DFT results

Within r²SCAN linear response, Monte Carlo, AgBiCr2O6 in R3 (transition: Curie) is found to have a T$_{C}$ (linear response) of 372 K.
Within r2SCAN, O4 Sb1 Sc1 in #119 is found to have a ΔH$_{f}$ of -2.51 eV/atom.
Cu4 O8 Th1 in #139 was studied in r2SCAN, where its calculated band gap equals 0.29 eV.
Li3BO3 in P63/m was studied in r2SCAN, where its atomic volume equals 8.5 Å3/atom. Measurements on Li3BO3 (P21/c) find a volume of 8.74 Å³/atom (diffraction).
Co1 Mn2 Ni1 Se4 in #1 was studied in r2SCAN, where its crystallographic density D$_{x}$ equals 5.00 g/cm^3 and its cohesive energy per atom equals 3.83 eV/atom.
As1 C1 Ti2 in #194 was studied in r2SCAN, where its ΔH$_{f}$ equals -1.01 eV/atom.
NaSmB4O8 in P21212 was studied in r2SCAN, where its ΔH$_{f}$ equals -2.80 eV/atom.
Within HSE06, Bi2 Mo1 O6 in #42 is found to have a calculated E$_{g}$^dir of 3.55 eV.
Fe6 Ni1 Rh1 in #123 was studied in r2SCAN, where its maximum local magnetic moment equals 3.14 Bohr magnetons, its J$_{s}$ equals 2.28 T, its absolute spin polarisation at the Fermi level equals 62 % and its lowest energy among non-FM spin configurations, referenced to FM equals 60 meV per magnetic atom.
Within r2SCAN, Al1 Fe4 Si1 V2 in #166 (spin polarization neglected) is found to have a ΔH$_{f}$ of -0.27 eV/atom.
Within DD-r²SCANH with spin-orbit coupling, Lu2TeO6 in P21212 is found to have a difference between the lowest direct and fundamental band gaps (E$_{dir}$ − E$_{g}$) in DD-r2SCANH of 0.19 eV.
B1 Cu1 S3 Zn1 in #21 was studied in r2SCAN, where its atomic volume equals 15.8 Å3/atom.
I1 Mn2 Th2 in #63 was studied in r2SCAN, where its ΔH$_{f}$ equals -0.33 eV/atom.
Within r²SCAN+rVV10, Ir1 Sn1 Y1 in #189 is found to have a bulk modulus K of 133 GPa.
Fe1 H5 K2 in #8 was studied in HSE06, where its calculated E$_{g}$^dir equals 2.79 eV.
Within r2SCAN, As2 Eu1 Li2 in #139 is found to have a magnetic moment per atom of 1.39 μ_B/atom.